DFT results

r2SCANh predicts that zinc-blende cadmium selenide has a unit cell dimension a of 6.125 Å. Measurements on CdSe (F-43m) find a = 6.052 Å (zincblende, 300 K).

HSEsol gives monoclinic ZrO2 (space group P21/c) a unit cell dimension a of 5.110 Å, a b-axis length of 5.180 Å, a c lattice constant of 5.269 Å and a β angle of 99.49 deg. Measurements on it find a = 5.151, b = 5.212, c = 5.317 Å (high-resolution neutron powder diffraction, on the paper's own axes).